DFT results

| Crystal | Space group | Case | Theory | Remark | Result | measured |
|---|---|---|---|---|---|---|
| Co2Si | Pnma | - | DFT-PBEsol | - | DOS near EF (about ±0.4 eV) 0.969 states/eV per atom; spin polarisation in the vicinity of the Fermi level -4.51 %; largest single-site spin moment (m_max) 0.275 Bohr magnetons | - |
| monoclinic Mg2HgIn2Ga | Pm, No. 6 | - | DFT-PBEsol | - | DOS near EF (about ±0.4 eV) 0.385 states/eV per atom | - |
| monoclinic KFeSi2O6 | C2/c, No. 15 | - | PBE+U | - | E_form -2.70 eV/atom | - |
| trigonal La3FeAl2O9 | P-3m1, No. 164 | [1-100], [11-20] shear strain component = +3.6% | DFT-PBE | doubtful | theoretical Eg 0.54 eV | - |
| orthorhombic PbGe9 | Imm2, No. 44 | uniaxial strain ε = -1.5% along [100] | DFT-PBE | - | volume 25.4 A^3/atom | - |
| Al4Se3S | P3m1 | - | GW (G0W0@PBE) | - | theoretical Eg 2.11 eV | - |
| trigonal ordered WS1.75Se0.25 | P3m1, No. 156 | P = 0.5 GPa | HSE06@PBE | - | theoretical minimum direct band gap 1.923 eV | - |
| orthorhombic ordered Mg0.5Zn0.5O | Cmmm, No. 65 | biaxial ε∥ = -0.8%, (001) plane | PET-OMAD-S (machine-learned potential) | - | volume 12.3 A^3/atom | - |
| MgZr2O5 | Cmcm | -0.75% biaxial strain in the (001) plane | MACE-MPA-0 (machine-learned potential) | - | volume 13.9 A^3/atom | - |
| orthorhombic ordered Zr0.5Ti0.5O2 | Pmn2_1, No. 31 | - | DFT-r2SCAN | - | electron effective mass m* 1.00 m0 | - |
| trigonal MgCd2PAs | P3m1, No. 156 | uniaxial strain ε = +2.4% along [11-20] | DFT-PBE | - | volume 22.2 A^3/atom | - |
| LiGaF4 | R-3m | - | DFT-PBE | - | electron effective mass m* 0.59 m0 | - |
| Bi2O2Se | I4/mmm | -1.5% uniaxial strain along [001] | PET-OMat-S (machine-learned potential) | - | volume 18.9 A^3/atom | unstrained Bi2O2Se (I4/mmm): volume 18.49 Å³/atom (diffraction) |
| monoclinic WReS2Se2 | Pm, No. 6 | biaxial ε∥ = +4.5%, (001) plane | DFT (LDA) | doubtful: the average over energy may be far from the value at the Fermi level itself, and can even change the other way | DOS near EF (about ±0.4 eV) 0.432 states/eV per atom | - |
| rhombohedral CoCO3 | R-3c, No. 167 | moments aligned ferromagnetically | DFT (LDA) | - | magnetic moment per atom 0.60 μB/atom | - |
| PbSe | - | freestanding sheet | DFT-PBEsol | - | lowest zone-center optical phonon frequency (negative if imaginary) 142.3 cm⁻¹ | - |